First-principles data

At the PET-OMat-S (machine-learned potential) level, Sc2PtAl4Ge2 (No. 139) shows an elastic stiffness c44 of 39.93 GPa, a Voigt-Reuss-Hill Poisson ratio ν_VRH of 0.301, a polycrystalline P-wave velocity of 5.206 km/s, a transverse acoustic velocity vT in polycrystalline form of 2.777 km/s and a Debye temperature from elastic constants of 350.8 K.
At the TASK level, LiPbBr3 (No. 221) shows an effective mass of electrons of 0.23 mₑ.
At the rVV10 level, V5MoFe4 (No. 123) (remark: doubtful) shows a spin polarization near the Fermi level of 49.89 %.
At the SCAN+rVV10 level, PbGe3S2Te2 (R-3m) shows a calculated band gap of 0.4 eV.
At the HSE12s level, Nb2W3Ni (C2) (at 8 GPa) shows a calculated band gap of 0.0 eV.
According to GAM, In2Ga3P4Sb (No. 8) (uniaxial strain ∥ [010]: +2.4%) has a mh* (harmonic average over directions) of 0.192 mₑ.
According to GW (G0W0 from HSE06), ZrPtS4 (P2/m) (-0.5% uniaxial strain along [001]) has a calculated band gap of 1.8 eV.
According to PBEsol, In3Ga3Sb2As4 (No. 156) has an elastic stiffness c44 of 22.17 GPa, a Voigt-Reuss-Hill Poisson ratio ν_VRH of 0.292, an estimated Vickers hardness (empirical correlation) of 3.852 GPa, a polycrystalline P-wave velocity of 3.967 km/s, a transverse acoustic velocity vT in polycrystalline form of 2.149 km/s and a Debye temperature from elastic constants of 236.6 K.
At the TM level, Ti3Ta2N4 (No. 12) (at 4 GPa) shows a cell volume per atom of 11 Å³/atom.
According to r2SCAN+D3(BJ), CCl3F3Ge (No. 12) has a cell volume per atom of 22 Å³/atom.
According to r2SCAN, LiGe2 (No. 166) (uniaxial strain ∥ [0001]: +1%) (remark: doubtful) has a lattice parameter c of 13.46 Å, a shortest Li–X distance (X in the first shell) of 2.746 Å and a distance from lithium to the furthest atom in its first coordination sphere of 2.855 Å.
At the MACE-MPA-0 (machine-learned potential) level, ScMo5 (No. 12) shows a Hill shear modulus of 90.85 GPa, a VRH-averaged elastic modulus E of 243.5 GPa, a Voigt-Reuss-Hill Poisson ratio ν_VRH of 0.340, a polycrystalline P-wave velocity of 6.502 km/s, a transverse acoustic velocity vT in polycrystalline form of 3.201 km/s and a Debye temperature from elastic constants of 421.4 K.
According to rev-vdW-DF2, TiS3 (titanium trisulfide) (No. 11) (+1.8% [100]/[010] shear strain) (remark: doubtful: the gap is so narrow that the bands may be inverted) has a mh* (harmonic average over directions) of 0.599 mₑ. Experimentally, unstrained TiS3 (P21/m) has a hole mass of 0.37 m_e (along a, nano-ARPES).
According to PBEsol, HfSnO4 (No. 31) (uniaxial strain ∥ [001]: +3%) has a cell volume per atom of 12 Å³/atom.
At the r2SCAN level, Pt4Ni4Ga (No. 139) shows a bulk modulus K of 227 GPa.
According to mBEEF, V4CrCo3 (No. 123) ((001) plane strained biaxially by +2%) has a calculated band gap of 0.0 eV.